Computed values

* ordered Mg0.5Zn0.5O (space group P-4m2): PBEsol on HSE06 bands+SOC spherically averaged electron mobility μn (300 K) 191.3 cm²/Vs, 300 K electron mobility parallel to the basal plane 191.3 cm²/Vs, electron mobility (∥ c, 300 K) 191.2 cm²/Vs, mean μe in the strained plane at 300 K 191.2 cm²/Vs, electron mobility μe normal to the strain plane at 300 K 191.3 cm²/Vs
* zinc-blende gallium(III) antimonide, [001] axis strained uniaxially by +1%: PBEsol on HSE06 bands+SOC spherically averaged electron mobility μn (300 K) 37690 cm²/Vs, electron mobility along the stress direction at 300 K 36230 cm²/Vs, average μe perpendicular to the stress direction at T = 300 K 38420 cm²/Vs, hole mobility at 300 K averaged over x, y and z 1218 cm²/Vs, longitudinal hole mobility μh (along the stress, T = 300 K) 1021 cm²/Vs, average hole mobility perpendicular to the stress at 300 K 1317 cm²/Vs; vs measured: unstrained GaSb (cubic, F-43m): electron mobility 5000 cm²/(V s) (300 K), hole mobility 850 cm²/(V s) (300 K)
* ordered Ga0.5Al0.5N (space group R-3m), (11-20)-plane biaxial strain: +1%: PBEsol on HSE06 bands+SOC spherically averaged electron mobility μn (300 K) 514.9 cm²/Vs, mean μe in the strained plane at 300 K 539.0 cm²/Vs, electron mobility μe normal to the strain plane at 300 K 466.7 cm²/Vs; vs measured: Ga0.5Al0.5N (alloy, P63mc): electron mobility 33.6 cm²/(V s) (film, doped, 1.4e+18 carriers per cm³, 295 K, Hall mobility, van der Pauw Hall effect)
* ScAl2N3 (scandium aluminum nitride) (space group I-4m2): PBEsol on HSE06 bands+SOC spherically averaged electron mobility μn (300 K) 457.8 cm²/Vs, 300 K electron mobility parallel to the basal plane 474.2 cm²/Vs, electron mobility (∥ c, 300 K) 425.0 cm²/Vs, hole mobility at 300 K averaged over x, y and z 21.11 cm²/Vs, hole mobility perpendicular to the c axis at 300 K 18.31 cm²/Vs, hole mobility μh along [001] at 300 K 26.73 cm²/Vs
* cubic indium monophosphide (space group F-43m), [111] axis strained uniaxially by -1%: PBEsol on HSE06 bands+SOC spherically averaged electron mobility μn (300 K) 3671 cm²/Vs, electron mobility along the stress direction at 300 K 3597 cm²/Vs, average μe perpendicular to the stress direction at T = 300 K 3709 cm²/Vs, hole mobility at 300 K averaged over x, y and z 259.4 cm²/Vs, longitudinal hole mobility μh (along the stress, T = 300 K) 538.0 cm²/Vs, average hole mobility perpendicular to the stress at 300 K 120.1 cm²/Vs; vs measured: unstrained InP (F-43m): electron mobility 0.47 m²/(V s) (intrinsic); unstrained InP (zincblende, F-43m): hole mobility 0.015 m²/(V s) (298 K)
* GeSiC2 (space group R3m): PBEsol on HSE06 bands+SOC (remark: doubtful) spherically averaged electron mobility μn (300 K) 817.0 cm²/Vs, 300 K electron mobility parallel to the basal plane 720.3 cm²/Vs, electron mobility (∥ c, 300 K) 1010 cm²/Vs, mean μe in the strained plane at 300 K 865.3 cm²/Vs, electron mobility μe normal to the strain plane at 300 K 720.3 cm²/Vs, hole mobility at 300 K averaged over x, y and z 313.9 cm²/Vs
* ordered AlAs0.5Sb0.5 (space group P-4m2), (001)-plane biaxial strain: +1.5%: PBEsol on HSE06 bands+SOC spherically averaged electron mobility μn (300 K) 1374 cm²/Vs, mean μe in the strained plane at 300 K 1363 cm²/Vs, electron mobility μe normal to the strain plane at 300 K 1395 cm²/Vs, hole mobility at 300 K averaged over x, y and z 277.1 cm²/Vs, μp (∥ strained plane, avg., 300 K) 273.0 cm²/Vs
* ordered In0.5Al0.5N (space group R3m), (0001)-plane biaxial strain: +1.5%: PBEsol on HSE06 bands+SOC spherically averaged electron mobility μn (300 K) 1350 cm²/Vs, mean μe in the strained plane at 300 K 1330 cm²/Vs, electron mobility μe normal to the strain plane at 300 K 1388 cm²/Vs, hole mobility at 300 K averaged over x, y and z 53.49 cm²/Vs, μp (∥ strained plane, avg., 300 K) 72.68 cm²/Vs, μp normal to the strained plane at 300 K 15.11 cm²/Vs
* zinc-blende boron monophosphide (space group F-43m), [111] axis strained uniaxially by +1.2%: PBEsol on HSE06 bands+SOC spherically averaged electron mobility μn (300 K) 1234 cm²/Vs, electron mobility along the stress direction at 300 K 1375 cm²/Vs, average μe perpendicular to the stress direction at T = 300 K 1164 cm²/Vs, hole mobility at 300 K averaged over x, y and z 1505 cm²/Vs, longitudinal hole mobility μh (along the stress, T = 300 K) 714.4 cm²/Vs, average hole mobility perpendicular to the stress at 300 K 1901 cm²/Vs; vs measured: unstrained BP (zincblende, F-43m): electron mobility 120 cm²/(V s) (300 K, drift mobility), hole mobility 500 cm²/(V s) (300 K, heavy holes)
* β-H2CdO2, (0001)-plane biaxial strain: -1.6%: PBEsol on HSE06 bands+SOC spherically averaged electron mobility μn (300 K) 112.0 cm²/Vs, mean μe in the strained plane at 300 K 123.9 cm²/Vs, electron mobility μe normal to the strain plane at 300 K 88.14 cm²/Vs
* ordered Ga0.5Al0.5P (space group P3m1): PBEsol on HSE06 bands+SOC spherically averaged electron mobility μn (300 K) 403.7 cm²/Vs, 300 K electron mobility parallel to the basal plane 392.1 cm²/Vs, electron mobility (∥ c, 300 K) 426.9 cm²/Vs, electron mobility along the stress direction at 300 K 426.9 cm²/Vs, average μe perpendicular to the stress direction at T = 300 K 392.1 cm²/Vs, hole mobility at 300 K averaged over x, y and z 165.0 cm²/Vs
* SrAlGeH (space group P3m1): PBEsol on HSE06 bands+SOC spherically averaged electron mobility μn (300 K) 180.0 cm²/Vs, 300 K electron mobility parallel to the basal plane 242.8 cm²/Vs, electron mobility (∥ c, 300 K) 54.38 cm²/Vs, hole mobility at 300 K averaged over x, y and z 229.9 cm²/Vs, hole mobility perpendicular to the c axis at 300 K 264.6 cm²/Vs, hole mobility μh along [001] at 300 K 160.6 cm²/Vs
* Mg2Si (space group Fm-3m): PBEsol on HSE06 bands+SOC spherically averaged electron mobility μn (300 K) 522.6 cm²/Vs; vs measured: electron mobility 400 cm²/(V s) (antifluorite)
* cubic zinc monoselenide, (001)-plane biaxial strain: -2%: PBEsol on HSE06 bands+SOC spherically averaged electron mobility μn (300 K) 826.7 cm²/Vs, mean μe in the strained plane at 300 K 825.0 cm²/Vs, electron mobility μe normal to the strain plane at 300 K 830.2 cm²/Vs, hole mobility at 300 K averaged over x, y and z 109.0 cm²/Vs, μp (∥ strained plane, avg., 300 K) 121.7 cm²/Vs, μp normal to the strained plane at 300 K 83.52 cm²/Vs; vs measured: ZnSe (F-43m): hole mobility 28 cm²/(V s) (300 K, undoped); unstrained ZnSe (F-43m): electron mobility 0.053 m²/(V s), or 530 cm²/(V s) (300 K)
* antifluorite disodium telluride, [110] axis strained uniaxially by -1.6%: PBEsol on HSE06 bands+SOC spherically averaged electron mobility μn (300 K) 133.5 cm²/Vs, electron mobility along the stress direction at 300 K 133.4 cm²/Vs, average μe perpendicular to the stress direction at T = 300 K 133.5 cm²/Vs
* ordered In0.5Al0.5P (space group P3m1), (0001)-plane biaxial strain: -4.5%: PBEsol on HSE06 bands+SOC spherically averaged electron mobility μn (300 K) 188.7 cm²/Vs, mean μe in the strained plane at 300 K 164.4 cm²/Vs, electron mobility μe normal to the strain plane at 300 K 237.1 cm²/Vs, hole mobility at 300 K averaged over x, y and z 181.7 cm²/Vs, μp (∥ strained plane, avg., 300 K) 234.7 cm²/Vs, μp normal to the strained plane at 300 K 75.66 cm²/Vs; vs measured: In0.5Al0.5P (alloy, F-43m): electron mobility 400 cm²/(V s) (1e+17 carriers per cm³, 300 K, n-type, Se-doped)